MgTe (P63mc), (10-10) facet, 3.9 Å thick by PBEsol -> mean nearest-neighbor separation 2.713 Å, slab thickness between the outermost nuclei 2.695 Å, shortest interatomic distance 2.712 Å
Ru3Ga (P63/mmc), (0001) facet, 4.3 Å thick by PBE -> D(E) averaged from about 0.2 eV below to about 0.2 eV above E_F 1.142 states/eV per atom
w-BN, (11-20) facet, 3.8 Å thick by PBE -> electron affinity χ 4.03 eV [experiment: BN (cubic, F-43m): electron affinity = -0.3 eV]
YAl2N3 (P-3m1), (10-10) surface, 5.4 Å film by PBE -> surface energy per unit area 2.58 J/m²
ordered Mg0.2Zn0.8S (I-4), (100) facet, 8.6 Å thick by PBEsol+D3 (remark: doubtful: it includes the strain energy of another functional's geometry) -> surface energy per unit area 1.31 J/m²
Pb2SnS3 (P21/m) by PBE -> length of lattice vector a 7.313 Å, unit cell dimension b 4.210 Å, cell parameter along the c axis 10.32 Å, density 6.576 g/cm^3, mean nearest-neighbor separation 2.890 Å, lattice angle β of the conventional cell 90.19 degrees
rock-salt HfN (Fm-3m) by r²SCAN+D3(BJ)-ATM -> calculated band gap 0.00 eV [experiment: band gap = 0 eV (a metal, no gap)]
Al6Se5S (Cm) by PBE+D3(BJ) -> length of lattice vector a 16.34 Å, unit cell dimension b 3.703 Å, cell parameter along the c axis 11.78 Å